DFT results

We ran CHGNet 0.3.0 (machine-learned potential) on cubic SnMg2 (external pressure of 3 GPa) and found that its volume is 24.9 Å³/atom. In experiments on SnMg2 (Fm-3m) at ambient pressure, the volume is 25.80 Å³/atom (diffraction). We ran GGA-PBE on zeta′-SnAu5 (+1% [11-20] uniaxial strain) and found that its volume is 18.9 Å³/atom. In the lab, unstrained SnAu5 (R32) shows a volume of 17.88 Å³/atom (diffraction). We ran GGA-PBE on the hafnium niobium titanium carbide HfNb2TiC4 (C2/m) ((001) biaxial strain, ε = -1.2%) and found that its volume is 11.2 Å³/atom. We ran SevenNet-0 (machine-learned potential) on Li2SnCl6 (Fm-3m) and found that its volume is 27.6 Å³/atom. When the bismuth selenide Bi2Se3 (R-3m) is calculated with GGA-PBEsol, the volume is 26.5 Å³/atom. In experiments on it, the volume is 28.38 Å³/atom (diffraction). When the niobium sulfide NbS2 (P-3m1) is calculated with GFN1-xTB (tight binding), the volume is 15.3 Å³/atom. When hcp Pd (P6_3/mmc) ((10-10) biaxial strain, ε = -2%) is calculated with r²SCAN, the volume is 14.9 Å³/atom. As measured, unstrained Pd (Fm-3m) has a volume of 14.75 Å³/atom (diffraction). We ran GGA-PBEsol on ZnMgGe2O6 (R3) ((0001) biaxial strain, ε = +1.5%) and found that its volume is 10.1 Å³/atom.